First-principles data

In experiments on CoFe (CsCl type (B2), Pm-3m), the saturation moment per atom is 2.35 μB (atomically ordered). With DFT (r2SCAN), we obtain for CoFe (space group Cmmm) a net spin moment of 2.31 μ_B/atom. With HSE06@PBE, we obtain for Al3P2Sb (space group Imm2) a calculated bandgap energy of 1.28 eV. With DFT-PBEsol, we obtain for the (001) surface of RuNiGe2 (space group P21) (14.2 Å film) an average nearest-neighbor distance of 2.395 Å, a film thickness t from the outermost nuclear positions of 13.64 Å and a minimum interatomic distance of 2.360 Å. Calculations on a neutral scandium vacancy (site 1 of 2) in Y2Sc3N5 (space group R-3m) (periodic cell with 30 atoms) with DFT (LDA) yield a mean outward displacement of first-shell atoms from the defect site of 0.171 Å and a displacement d_max of the most displaced host atom of 0.174 Å. Calculations on ordered Mg0.5Cd0.5SnO3 (space group R3) with DFT (r2SCAN) yield a calculated largest gap near E_F of 2.365 eV and a calculated HOMO-LUMO gap of 2.365 eV. With DFT-PBE, we obtain for the (100) surface of IrRh5 (space group C2/m) (19.9 Å film) an E_surf of 2.06 J/m². With DFT (LDA), we obtain for a (010)-oriented WP2 surface (space group Cmc21) (5.6 Å thick) a mean density of states in a window of roughly ±0.2 eV centred on E_F of 0.830 states/eV per atom. Calculations on a (110)-oriented ordered Hf0.5Ti0.5GeSi surface (space group F222) (6.5 Å thick) with optB88-vdW yield a calculated bandgap energy of 0.00 eV. In the lab, MgSiP2 (I-42d) shows a band gap of 2.34 eV (chalcopyrite, UV-vis-NIR transmittance). With GLLB-SC, we obtain for chalcopyrite MgSiP2 a calculated bandgap energy of 2.53 eV. With DFT-PBE, we obtain for a (100)-oriented TiVO4 surface (space group Cmmm) (13.0 Å thick) an E_surf of 0.19 J/m². Calculations on ordered W0.5Mo0.5N (space group P63/mmc) with PET-MAD-S 1.6 (machine-learned potential) yield an E_form of -0.36 eV/atom. Experimentally, GaS (P63/mmc) has an ionisation energy of 6.5 eV. With revPBE+D3(BJ), we obtain for an atomically thin sheet of beta-GaS (space group P63/mmc) (N = 3 layers) a valence band maximum below the vacuum level of 5.77 eV. With DFT (r2SCAN), we obtain for a (010)-oriented cotunnite-type CaH2 surface (3.5 Å thick) an E_vac − E_CBM of 1.65 eV. With PBE+D3(BJ), we obtain for a bismuth-for-tin substitution in MoSnS4 (space group P-6m2) (1 out of 4) a calculated HOMO-LUMO gap of 0.000 eV. Calculations on a (110)-oriented CaB6 surface (space group Pm-3m) (5.9 Å thick) with DFT-PBEsol (remark: doubtful: it includes the strain energy of another functional's geometry) yield an E_surf of 3.03 J/m². With WC, we obtain for K4HgAsP (space group R3m) (remark: doubtful: it includes the strain energy of another functional's geometry) an E_form of -0.41 eV/atom. Calculations on SnSi2Ge (space group P3m1) with GFN1-xTB (tight binding) yield a highest zone-center phonon frequency of the computed cell of 373.9 1/cm and an excess enthalpy over a mechanical mixture of P3m1 SnSi3 and P3m1 SnGe3 of -27.55 meV atom⁻¹. Calculations on a (11-20)-oriented ordered CdSe0.5Te0.5 surface (space group P3m1) (8.9 Å thick) with BLYP yield a calculated bandgap energy of 1.44 eV. Calculations on a (010)-oriented In3PAsSb surface (space group Imm2) (8.7 Å thick) with PBEsol+D3(BJ) yield a valence band maximum below the vacuum level of 4.63 eV. Calculations on the (110) surface of IrCoCdSi (space group P4mm) (4.0 Å film) with DFT (LDA) yield a mean density of states in a window of roughly ±0.2 eV centred on E_F of 1.225 states/eV per atom, an electron spin polarization in an energy window around E_F of -45.17 % and a highest spin moment of any atom of 1.089 μB. Experimentally, bulk LiNbO3 (R3c) has an optical gap of 3.78 eV. Calculations on a (11-20)-oriented ferroelectric LiNbO3 surface (10.3 Å thick) with HSE06@PBE yield a calculated bandgap energy of 5.12 eV. With DFT (LDA), we obtain for ScZnAlO4 (space group R3m) a Voigt–Reuss–Hill shear modulus of 73.96 GPa, a Young's modulus E in the Hill approximation of 197.6 GPa, an elastic tensor component C11 of 305.1 GPa, an elastic tensor component C12 of 152.1 GPa and an elastic tensor component C13 of 141.8 GPa. With r2SCAN+D3(BJ), we obtain for a (311)-oriented antifluorite Li2Te surface (space group Fm-3m) (11.8 Å thick) an E_vac − E_CBM of 2.21 eV. Experimentally, Si3N4 (amorphous) has an electron affinity of 2.1 eV. With DFT-PBE, we obtain for a (0001)-oriented beta-Si3N4 surface (5.9 Å thick) an E_vac − E_CBM of 3.95 eV.